Calculated properties

- orthorhombic Ga₃PAs₂ [Imm2, no. 44], (100) surface plane, film thickness 5.9 Å: PBE valence band maximum below the vacuum level 5.12 eV
- monoclinic TaAlO₄ [C2/m, no. 12], (001) surface plane, film thickness 12.3 Å: r2SCAN+D3(BJ)-ATM valence band maximum below the vacuum level 7.16 eV
- monoclinic TiZrO₄ [P2₁, no. 4], (100) surface plane, film thickness 14.5 Å: LDA valence band maximum below the vacuum level 7.54 eV
- Ge2N2O [Cmc21], (110) surface, 9.8 Å film: PBE0@PBE valence band maximum below the vacuum level 7.86 eV
- orthorhombic Ga₂InAs₃ [Cmc2₁, no. 36], (110) surface plane, film thickness 12.0 Å: PBEsol valence band maximum below the vacuum level 4.97 eV
- TiHfGe₂Te₈, isolated sheet: PBEsol0 valence band maximum below the vacuum level 5.43 eV
- rhombohedral Cs₂ClI [R3̄m, no. 166], (101̄0) surface plane, film thickness 10.1 Å: PBE0@PBE valence band maximum below the vacuum level 5.93 eV
- ZnTe [F-43m], (110) surface, 8.7 Å film: PBE valence band maximum below the vacuum level 5.23 eV [measured: ionisation energy = 5.75 eV ((110) face)]
- Hg2SeTe [R3m], (11-20) surface, 11.2 Å film: r2SCAN+rVV10 valence band maximum below the vacuum level 5.22 eV
- tetragonal TaLaO₄ [I4̄m2, no. 119], (100) surface plane, film thickness 8.0 Å: PBEsol valence band maximum below the vacuum level 6.00 eV
- monoclinic In₂SbAs [Cm, no. 8], (010) surface plane, film thickness 20.1 Å: PBEsol valence band maximum below the vacuum level 4.65 eV
- wurtzite CdO, (112̄0) surface plane, film thickness 5.5 Å: r2SCAN+rVV10 valence band maximum below the vacuum level 5.90 eV
- GaAl4As4Sb [R3m], (11-20) surface, 8.2 Å film: PBEsol valence band maximum below the vacuum level 5.12 eV
- rhombohedral SnZnBr₆ [R3, no. 146], isolated sheet, 1-layer-thick film: PBE+D3(BJ) valence band maximum below the vacuum level 7.08 eV
- orthorhombic PdS₂ [Pbca, no. 61], (010) surface plane, film thickness 5.6 Å: PBEsol valence band maximum below the vacuum level 5.55 eV
- monoclinic AlGaInSb₃ [Cm, no. 8], (010) surface plane, film thickness 19.9 Å: PBE+D3 valence band maximum below the vacuum level 4.42 eV